{"formula": "ScTaCd2As2", "sg": "F222", "case": "lattice parameters set to ScTaGa2As2 values", "xc": "AM05", "density of states within about 0.2 eV of the Fermi level [states/eV per atom]": 0.703}
{"formula": "CSiO4", "sg": "F-43m", "xc": "DFT (PBEsol)", "volume [Å³/atom]": 13}
{"formula": "Hg2AsI", "sg": "R-3m", "xc": "DFT (PBEsol)", "formation energy [eV/atom]": 0.0}
{"formula": "BiSc2AlO6", "sg": "R3", "case": "lattice parameters set to BiFe2AlO6 values", "xc": "DFT (r2SCAN)", "hole mass (harmonic mean over directions) [m_e]": 3.329}
{"formula": "BaCaIrO4", "sg": "I4mm", "xc": "DFT (PBE)", "density of states within about 0.2 eV of the Fermi level [states/eV per atom]": 0.559}
{"formula": "ordered Si0.125Ge0.875", "sg": "Amm2", "case": "-1% strain applied along the [010] axis", "xc": "hybrid DFT (HSE06)", "calculated smallest direct gap [eV]": 0.541}
{"formula": "MoGaAs", "sg": "I4mm", "case": "(110) biaxial strain, ε = -1.6%", "xc": "DFT (PBE)", "density of states within about 0.2 eV of the Fermi level [states/eV per atom]": 0.198, "mean Fermi velocity [10⁵ m/s]": 3.526}
{"formula": "NaSc2FeO6", "sg": "R-3", "case": "lattice parameters set to NaLa2FeO6 values", "xc": "PBE0", "net magnetic moment [μB/atom]": 0.3}
{"formula": "ordered Mg0.5Zn0.5O", "sg": "R3m", "lab value": "Mg0.5Zn0.5O (alloy, P63mc): band gap = 4.5 eV (film)", "xc": "PBE0@PBE", "calculated smallest direct gap [eV]": 4.186}
{"formula": "Ca2SiO4", "sg": "P21/c", "lab value": "a = 5.48 Å (X-ray diffraction by Midgley, on the paper's own axes), density = 3.338 g/cm³ (β, larnite, X-ray density)", "xc": "DFT (PBEsol)", "lattice constant a [Å]": 5.712, "lattice constant b [Å]": 8.200, "lattice constant c [Å]": 9.095, "density [g/cm³]": 3.052, "mean distance to the nearest neighbour [Å]": 1.829, "β of the conventional cell [°]": 118.4}
{"formula": "YCrO3", "sg": "Pnma", "xc": "DFT (PBE)", "remark": "not the ground state", "net magnetic moment [μB/atom]": 0.6}
{"formula": "Ti2VTa2C5", "sg": "R-3m", "case": "(0001) biaxial strain, ε = +1.5%", "xc": "DFT (r2SCAN)", "strain normal to the (0001) plane [%]": -0.871}